First-principles data

rhombohedral GeIn₂Te₄ in R3m, No. 160, sheet, thickness 1 layer by r2SCAN+rVV10 => cleaving energy 0.31 J/m²
PtS2 in P-3m1, sheet, 1 layer by HSE06 => calculated E_g^dir 2.835 eV
tetragonal ordered Ba₀.₅Sr₀.₅Si₂ in I4̄m2, No. 119, (100) facet, 6.7 Å thin film by PBEsol => electronic density of states near the Fermi level (within about 0.2 eV) 0.452 states/eV per atom
tetragonal CdPb₃O₄ in P4mm, No. 99 by rev-vdW-DF2 => volume per atom 19.2 Å³/atom
tetragonal ScSnSe₂I in I4̄m2, No. 119, (100) facet, 6.8 Å thin film by BLYP => electron affinity χ 4.30 eV
monoclinic CdNiCl₄ in C2/m, No. 12, sheet, 2 layers thick by rVV10 => cleaving energy 0.29 J/m²
orthorhombic SrCaGe in Pnma, No. 62 by PBE => volume per atom 31.1 Å³/atom [expt.: volume = 30.77 Å³/atom (diffraction)]
δ1-molybdenum mononitride, (112̄0) facet, 4.3 Å thin film by LDA => electronic density of states near the Fermi level (within about 0.2 eV) 0.703 states/eV per atom
tetragonal FeCoNi in I4mm, No. 107 by PBE => second-order elastic constant C11 303.0 GPa, second-order elastic constant C12 116.3 GPa, second-order elastic constant C13 140.9 GPa, second-order elastic constant C33 253.3 GPa, second-order elastic constant C44 90.71 GPa, ν_H 0.351 [expt.: FeCoNi (Fm-3m): Poisson's ratio = 0.35 (polycrystal)]
cubic mercury telluride (HgTe) in F4̄3m, No. 216 by PBE+D4 => volume per atom 35.7 Å³/atom [expt.: volume = 33.70 Å³/atom (diffraction)]
ordered InTe₀.₂₅Se₀.₂₅S₀.₅, neutral tellurium on the sulfur site (Te_{S}) (site 1 of 2) in a sheet, 32-atom simulation cell by PBE+D3(BJ) (remark: doubtful) => electron affinity χ 4.25 eV
trigonal CGeSi₆ in P3m1, No. 156, substitutional aluminum impurity at the germanium site (Al_{Ge}), on 1 of 4 sublattice sites by PBE => a-axis length 3.682 Å, unit-cell edge length c 12.45 Å, average bond length at the dopant site (4 nearest neighbors) 2.382 Å, atomic volume change ΔΩ/Ω_0 0.004 %